Simulation summary

Compound, Space group, System, Method, Remark, Result, experimental value
Zr6In2C3Bi4, C2/m, -, r2SCAN, -, net spin moment 0.00 μB per atom, -
V2Si4O13, C2, -, r2SCAN+U, -, theoretical specific capacity for lithium insertion 123 mAh/g, -
half-Heusler HfPtSn, -, -, r2SCAN+rVV10, -, volume 21.0 Å3/atom, volume 20.94 Å³/atom (diffraction)
AgVMoO5(TeO3), P2_1/c, -, r2SCAN, -, volume 15.1 Å3/atom, -
ScNi4Ge2, P4_2/mnm, "(101) face, spin-restricted", r2SCAN, -, specific surface energy 1.85 J/m2, -
La4GeSe3, I4/mmm, -, r2SCAN, -, shear modulus 39 GPa; E 99 GPa, -
Be2GeCN4, I-4, (112) face, r2SCAN, may be polar, specific surface energy 2.41 J/m2, -
Na2CdO2, I4/mmm, -, G₀W₀@r2SCAN (with r2SCAN's spin-orbit coupling added), -, theoretical smallest direct gap from G0W0 with spin-orbit coupling 3.44 eV; theoretical energy of the minimum direct gap above Eg in G₀W₀ with SO coupling 0.15 eV, -
K7LiPb8O12, P1, -, G0W0 with spin-orbit coupling, -, theoretical bandgap 2.59 eV, -
Al7Sb2Te8, P1, (010) face, r2SCAN+rVV10, -, specific surface energy 0.43 J/m2, -
Pb2Sc7N6, P6_3/mmc, -, r2SCAN+rVV10, -, calculated density 6.35 g/cc; decomposition energy ΔEd (compound minus competing phases) 60 meV per atom; E_coh 6.12 eV per atom; DOS at EF 0.22 per eV per atom, -
Ag2HgSnTe2S2, C2, -, "HSE06 with spin-orbit coupling where it matters, averaged at 300 K, over all directions", -, average effective mass of holes with the HSE06 hybrid functional 0.51 mₑ, -
TlZnO(AsO4), Pnnm, (101) face, r2SCAN, -, ionization potential 7.28 eV, -
Sb2SiO5, Cmc2_1, (100) face, r2SCAN, -, ionization potential 7.39 eV, -
RbCeSnSe4, P4/nbm, (100) surface, r2SCAN, -, specific surface energy 0.16 J/m2, -
MoAlSi, Fdd2, -, r2SCAN, -, average energy of a set of vacancies 2.43 eV, -
Ca2LaCu4, R-3m, -, r2SCAN+rVV10, -, calculated density 4.72 g/cc; decomposition energy ΔEd (compound minus competing phases) 19 meV per atom; E_coh 3.70 eV per atom; DOS at EF 0.69 per eV per atom, -
K3Al2H6F3, P6_3/m, -, r2SCAN+rVV10, -, net spin moment 0.00 μB per atom, -
DyOF (dysprosium oxide fluoride), P4/nmm, -, r2SCAN, 4f moments left out, net spin moment 0.00 μB per atom, -
Pd2Si (dipalladium silicide), P-62m, -, r2SCAN, -, ΔEf -0.68 eV per atom, formation enthalpy -240.2 kJ/mol
Sr2CuVO6, Fm-3m, -, r2SCAN, -, net spin moment 0.00 μB per atom, -
CuReO4 (copper(I) perrhenate), Pbcn, -, r2SCAN+U+rVV10, -, net spin moment 0.00 μB per atom, -
Zr4SnB2N2, P-6m2, -, PBEsol, -, shear modulus 121 GPa; E 301 GPa, -
Pt2Ge, I4/mmm, -, r2SCAN, -, ΔEf -0.43 eV per atom, -